Benchmark for CsRe6Se8I3 (P21/c)

Volume. Calculations give 28.33 Å³/atom with r2SCAN+rVV10. In the lab it is 28.14 Å³/atom (diffraction).